According to r²SCAN, C₂Cd₂Co₃Ni₃ (#115) has an electronic density of states near the Fermi level (within about 0.2 eV) of 0.641 states/eV per atom.

At the GGA-PBE level, AlBr₂P₂Sb (#10) shows an average volume per atom of 24.9 Å3/atom.

At the PET-OMAD-S+D3(BJ) (machine-learned potential) level, CdO₂Sn (#99) shows an average volume per atom of 15.3 Å3/atom.

At the AM05 level, HfN₃TiV (#156) ((101̄0) plane strained biaxially by +1.6%, remaining dimensions unchanged) shows an electronic density of states near the Fermi level (within about 0.2 eV) of 0.496 states/eV per atom, a strain energy of 10.60 meV atom⁻¹ and an avg. in-plane stress (+ = tension) of 10.46 GPa.

At the WC level, beta-copper aluminum oxide (remark: doubtful: it includes the strain energy of another functional's geometry) shows an E_form of -1.92 eV atom⁻¹.

According to rVV10, ordered W₀.₅Mo₀.₅S₀.₅Te₁.₅ (#156) (+2% strain along the [11̄00] axis, no transverse cell relaxation) has a lowest Γ-point phonon frequency excluding acoustic modes (imaginary reported as negative) of 20.75 1/cm.

At the GGA-PBEsol level, rutile (titanium dioxide) (-0.75% (001) biaxial strain) shows a lowest Γ-point phonon frequency excluding acoustic modes (imaginary reported as negative) of 79.28 1/cm.

According to LAK, delafossite CoO₂Pd (remark: doubtful) has an electronic density of states near the Fermi level (within about 0.2 eV) of 0.144 states/eV per atom.

According to GGA-PBEsol, CaIn (#139) has an electronic density of states near the Fermi level (within about 0.4 eV) of 0.451 states/eV per atom.

At the GGA-PBEsol level, lanthanum titanium trioxide (#156) shows an electronic density of states near the Fermi level (within about 0.2 eV) of 0.512 states/eV per atom, a spin polarization near the Fermi level of 91.15 % and a maximum local spin moment of 0.821 μB. When LaTiO3 (orthorhombic, Pnma) is measured, the ordered moment is 0.46 μB (for Ti).

According to rSCAN, ruthenium arsenide (#186) (remark: doubtful: it includes the strain energy of another functional's geometry) has a ΔE (vs. Pnma phase) of 414.9 meV atom⁻¹.

At the PET-OMat-S (machine-learned potential) level, L10 FeNi (#123) ((001) plane strained biaxially by +2%, remaining dimensions unchanged) shows a lowest Γ-point phonon frequency excluding acoustic modes (imaginary reported as negative) of 192.5 1/cm.

According to SevenNet-0 (machine-learned potential), CoMnNi₆ (#123) (-1.6% (001) biaxial strain) has an average volume per atom of 10.9 Å3/atom.

At the GGA-PBEsol level, AuCu2 (I4/mmm) (+1% uniaxial strain along [110], other dimensions held) shows an average nearest-neighbor distance of 2.536 Å, a min. Cu–1NN distance of 2.484 Å and a longest Cu–neighbour distance in the first coordination sphere of 3.061 Å.

According to GGA-PBEsol, Ba₂MnSb₄V (#119) ((001) plane strained biaxially by +3%, remaining dimensions unchanged) (remark: not the ground state; doubtful) has a strain energy of 14.30 meV atom⁻¹.

At the GGA-PBEsol level, Zr2CN (R-3m) (+1% biaxial strain in the (0001) plane) shows an electronic density of states near the Fermi level (within about 0.2 eV) of 0.251 states/eV per atom, a Fermi velocity averaged over the Fermi surface of 8.155 10⁵ m/s, a strain energy of 3.788 meV atom⁻¹ and an avg. in-plane stress (+ = tension) of 5.066 GPa.

According to r²SCAN, La5Sb3 (P63/mcm) has an average volume per atom of 33.1 Å3/atom.

At the PBE+D3(BJ) level, zinc-blende gallium phosphide (#216) (remark: without LO-TO splitting) shows a highest optical phonon frequency at Γ of 367 1/cm. Measurements on it find a highest zone-centre phonon of 364.8 cm⁻¹ (far-infrared ellipsometry).

At the vdW-DF-C09 level, ordered GeS₀.₈Se₁.₂ (#164) shows an average volume per atom of 21.1 Å3/atom.

At the GGA-PBE level, FeNiO₃ (#155) shows an average volume per atom of 9.4 Å3/atom.

According to GGA-PBE, C₂VZr (#166) (uniaxial [112̄0] strain of -1.2%) has an average volume per atom of 10.9 Å3/atom.

At the PET-OMat-S (machine-learned potential) level, InNi₂Sb (#123) shows a lowest Γ-point phonon frequency excluding acoustic modes (imaginary reported as negative) of -41.47 1/cm.

According to GGA-PBEsol, vacancy-ordered double perovskite cesium hexachloroplatinate (#225) (uniaxial [111] strain of +1%) has a lattice parameter a of 10.22 Å, a density of 4.196 g/cm^3, an average nearest-neighbor distance of 2.608 Å, a min. Pt–1NN distance of 2.323 Å, a longest Pt–neighbour distance in the first coordination sphere of 2.323 Å and a mean strain normal to the load axis of -0.196 %. As measured, unstrained Cs2PtCl6 (Fm-3m) has a density of 4.197 g/cm³. As measured, unstrained Cs2PtCl6 (cubic, Fm-3m) has a = 10.19 Å (powder X-ray diffraction).

At the GW (G₀W₀@PBE) level, FePI (Pmn21) (+1% uniaxial strain along [010]) shows a calculated direct gap E_g,dir of 0.786 eV.